First-principles data

Formula & Symmetry & System & Method & Remark & Result & experimental value \\
\hline
Li$_{8}$WO$_{6}$ & R$\bar{3}$, #148 & - & PET-OMat-S (machine-learned potential) & - & volume 8.9 Å³/atom & - \\
TiOH$_{2}$ & P4/mmm, #123 & - & LDA (VWN) & - & density of states within about 0.2 eV of the Fermi level 0.046 states/eV per atom & - \\
Ti$_{3}$AuC & Pm$\bar{3}$m, #221 & lattice parameters set to Ti$_{3}$TlC values & DFT (PBEsol) & without LO-TO splitting & top optical phonon 655 cm-1 & - \\
WMoN & Imma, #74 & shear strain of +3% between the [100] and [001] directions & DFT (PBEsol) & - & density of states within about 0.2 eV of the Fermi level 0.500 states/eV per atom; energy relative to the unstrained cell 4.588 meV/atom; shear stress 4.079 GPa & - \\
In$_{5}$GaPAs$_{5}$ & Cm, #8 & - & MACE-MPA-0 (machine-learned potential) & - & lowest optical phonon at the zone centre (negative if imaginary) 47.28 cm⁻¹ & - \\
NbZr3O8 & P-4m2 & at 1.5 GPa & revPBE & doubtful & density of states within about 0.4 eV of the Fermi level 0.255 states/eV per atom & - \\
Li3Bi & P63/mmc & -2.4% uniaxial strain along [0001] & PBE0 & - & theoretical smallest direct gap 2.239 eV & - \\
Zr3In2Ga3 & P-6m2 & - & DFT (PBE) & - & density of states within about 0.2 eV of the Fermi level 0.631 states/eV per atom & - \\
Ag$_{2}$Ni$_{3}$VO$_{8}$ & Cc, #9 & - & PBE+U & - & net moment 0.00 μB/atom & - \\
ZrSi$_{2}$GeO$_{8}$ & P$\bar{1}$, #2 & - & DFT (PBEsol) & - & lowest optical phonon at the zone centre (negative if imaginary) -97.58 cm⁻¹; mean electronic relative permittivity 4.361; long-wavelength refractive index (mean over directions) 2.088 & - \\
Mg$_{2}$Zn$_{5}$STe$_{6}$ & R3m, #160 & - & SevenNet-0+D3(BJ) (machine-learned potential) & - & volume 28.2 Å³/atom & - \\
CoNbS$_{4}$ & P$\bar{6}$m2, #187 & - & DFT-LDA & doubtful: it includes the strain energy of another functional's geometry & energy of formation -0.81 eV/atom & - \\
Ba$_{2}$YInSe$_{5}$ & Cmc2$_{1}$, #36 & biaxial ε$_{∥}$ = +1%, (001) plane & HSE06@PBE & - & theoretical smallest direct gap 1.958 eV & unstrained Ba2YInSe5 (Cmc21): band gap 2.31 eV (powder, diffuse reflectance) \\
GeSb$_{2}$Te$_{4}$ & - & ultrathin sheet, +4% uniaxial strain along the shortest lattice vector & hybrid DFT (HSE06) & doubtful: the step to a band edge, which was taken from another method's bands, may not hold here & theoretical smallest direct gap 0.513 eV & - \\
AuB3As3 & Pm & on the lattice of AuB3P3 & DFT (PBE) & - & density of states within about 0.2 eV of the Fermi level 0.150 states/eV per atom & - \\
MnPS$_{3}$ & C2/m, #12 & -4.5% strain applied along the [100] axis & rev-vdW-DF2 & - & lattice constant a 5.723 Å; lattice constant b 10.56 Å; lattice constant c 6.677 Å; density 3.116 g/cm³; mean distance to the nearest neighbour 2.132 Å; shortest distance from P to its first shell of neighbours 2.021 Å & MnPS3 (C2/m): a = 6.08 Å (on the paper's own axes) \\
Mg$_{2}$CdHg$_{2}$Te$_{5}$ & I$\bar{4}$m2, #119 & biaxial ε$_{∥}$ = +3%, (110) plane & DFT (PBE) & - & mean electron mass 0.06 m_e & - \\
Hf3TiO8 & Cmmm & - & SCAN & doubtful: it includes the strain energy of another functional's geometry & energy of formation -3.64 eV/atom & - \\
wurtzite CuCl & P6$_{3}$mc, #186 & - & RPBE & - & theoretical band gap 0.57 eV & CuCl (F-43m): band gap 3.4 eV (0 K) \\
Si3CGe2 & P3m1 & +3% biaxial strain in the (0001) plane, other dimensions held & DFT (PBEsol) & - & mean distance to the nearest neighbour 2.185 Å; shortest distance from C to its first shell of neighbours 1.910 Å; longest distance from C to its first shell of neighbours 1.910 Å & - \\
Ge$_{3}$SiO$_{8}$ & P2, #3 & biaxial ε$_{∥}$ = -1.5%, (100) plane & rigid-ion Morse (force field) & - & volume 8.9 Å³/atom & - \\
Au$_{4}$C$_{3}$ & R$\bar{3}$m, #166 & - & PET-OMat-S (machine-learned potential) & doubtful: it relaxed to a cell whose proportions differ from the given one's by over 8%; without LO-TO splitting & top optical phonon 498 cm-1 & - \\
C2SiN4 & Cc & +0.75% shear strain between [010] and [001] & DFT (PBE) & - & theoretical smallest direct gap 1.746 eV & - \\
In$_{5}$PAs$_{4}$ & R3m, #160 & - & DFT (r2SCAN) & - & volume 27.9 Å³/atom & - \\